Calculations on ordered Sn$_{0.5}$Ge$_{0.5}$Se in Pmc2$_1$, orthorhombic ([100] axis strained uniaxially by -4.5%) with GW (G₀W₀@PBEsol) yield a theoretical E$_{gap}$ of 0.73 eV.
When PbSe0.5Te0.5 (alloy, Fm-3m) at ambient pressure is measured, the band gap is 0.3 eV (300 K, optical gap). Calculations on ordered PbSe$_{0.5}$Te$_{0.5}$ in R$\bar{3}$m, rhombohedral (external pressure of 1 GPa) with PBE0@PBE yield a theoretical E$_{gap}$ of 1.25 eV.
Experimentally, Zn (P63/mmc) has a band gap of 0 eV (a metal, no gap). With SCAN, we obtain for hcp Zn in P63/mmc a theoretical E$_{gap}$ of 0.00 eV.
With HSE06@PBE, we obtain for cesium selenide in P6$_3$/mmc, hexagonal (lattice parameters set to Cs$_2$S values) a theoretical E$_{gap}$ of 2.99 eV.
Calculations on Sr$_4$GeBr$_4$ in P$\bar{4}$3m, cubic with PBEsol (remark: doubtful: the gap is so narrow that the bands may be crossed or inverted) yield a theoretical E$_{gap}$ of 0.08 eV.
Calculations on ordered Y$_2$Mg$_{0.5}$Zn$_{0.5}$Se$_4$ in F$\bar{4}$3m, cubic (external pressure of 0.5 GPa) with PBE0@PBE yield a theoretical E$_{gap}$ of 2.25 eV.
In experiments on Mg0.2Zn0.8O (wurtzite, P63mc), the band gap is 3.58 eV (film, 300 K, UV-Vis transmittance and reflectance). Calculations on ordered Mg$_{0.2}$Zn$_{0.8}$O in I$\bar{4}$m2, tetragonal (external pressure of 5 GPa) with r2SCAN yield a theoretical E$_{gap}$ of 1.61 eV.
Calculations on PbRu$_2$SnO$_6$ in P4/mmm, tetragonal with HSEsol yield a theoretical E$_{gap}$ of 0.00 eV.
With LDA, we obtain for AgInClBr in Amm2 (-1% uniaxial strain along [100]) a theoretical E$_{gap}$ of 0.88 eV.
Calculations on calcium magnesium oxide in P4/mmm, tetragonal with HSE06@PBE yield a theoretical E$_{gap}$ of 4.78 eV.
With PW91, we obtain for CoCu in Cmmm a theoretical E$_{gap}$ of 0.00 eV.
Calculations on Cr$_2$Mn$_2$C in P4/mmm, tetragonal with PBE yield a theoretical E$_{gap}$ of 0.00 eV.
As measured, unstrained YPO4 (I41/amd) has a band gap of 8.1 eV. Calculations on xenotime yttrium phosphate in I4$_1$/amd, tetragonal ([100]–[001] shear strain: +4.5%) with r2SCAN yield a theoretical E$_{gap}$ of 6.56 eV.
With BLYP, we obtain for lanthanum tantalate in P2/c, monoclinic ([001] axis strained uniaxially by -1%) a theoretical E$_{gap}$ of 4.02 eV.
Calculations on LiAgF$_2$ in R$\bar{3}$m, rhombohedral with HSE06@PBE yield a theoretical E$_{gap}$ of 3.21 eV.
Calculations on SrAl$_2$PbO$_6$ in P4/mmm, tetragonal with HSE03 yield a theoretical E$_{gap}$ of 0.00 eV.
Calculations on Ag$_2$CdMnCl$_6$ in R3, rhombohedral with PBEsol yield a theoretical E$_{gap}$ of 1.38 eV.
With PBE, we obtain for ordered Sc$_{0.5}$Al$_{0.5}$N in R3m, rhombohedral a theoretical E$_{gap}$ of 2.99 eV.
Calculations on Cd$_2$HgS$_2$Se in P3m1, trigonal ((0001) biaxial strain, ε$_∥$ = +1.6%, ε$_⊥$ = 0) with PBE (remark: doubtful: the gap is so narrow that the bands may be crossed or inverted) yield a theoretical E$_{gap}$ of 0.13 eV.
With PBEsol, we obtain for Na$_2$ReCl$_6$ in Fm$\bar{3}$m, cubic a theoretical E$_{gap}$ of 0.61 eV.
With PBE, we obtain for Li2PbNP in P4/mmm (on the lattice of Li2PbNAs) a theoretical E$_{gap}$ of 0.00 eV.
With PBEsol, we obtain for GdPtHgAg in F$\bar{4}$3m, cubic a theoretical E$_{gap}$ of 0.00 eV.
With GW (G₀W₀@PBEsol), we obtain for ordered Rb$_{0.5}$Na$_{0.5}$H$_2$N in Pm, monoclinic (external pressure of 3 GPa) a theoretical E$_{gap}$ of 3.87 eV.
With r2SCAN+rVV10, we obtain for SnZnS$_2$ in Pm, monoclinic (uniaxially strained by +2% along [100], zero transverse strain) a theoretical E$_{gap}$ of 0.00 eV.
With LAK, we obtain for AsAl$_2$BN$_4$ in Pm, monoclinic a theoretical E$_{gap}$ of 1.72 eV.
With vdW-DF, we obtain for NiFe in P4/nmm, tetragonal a theoretical E$_{gap}$ of 0.00 eV.
With r2SCAN, we obtain for YLuSi2O7 in C2 a theoretical E$_{gap}$ of 5.38 eV.
Calculations on Ga5Al2NAs6 in Cm with RPBE yield a theoretical E$_{gap}$ of 0.00 eV.
With PBE, we obtain for Zr2Nb3N5 in R-3m a theoretical E$_{gap}$ of 0.00 eV.
Calculations on HgZn4Se4Te in Imm2 (+2.4% biaxial strain in the (001) plane) with HSE06 yield a theoretical E$_{gap}$ of 1.33 eV.
In the lab, Ga2AlN3 (alloy, P63mc) shows a band gap of 4.09 eV (film, photoluminescence peak). With r2SCAN+SOC, we obtain for Ga$_2$AlN$_3$ in C2/m, monoclinic a theoretical E$_{gap}$ of 1.51 eV.
With GW (G₀W₀@PBE), we obtain for ordered Mg$_{0.75}$Zn$_{0.25}$O in P4/mmm, tetragonal ([001] axis strained uniaxially by -4.5%) a theoretical E$_{gap}$ of 5.38 eV.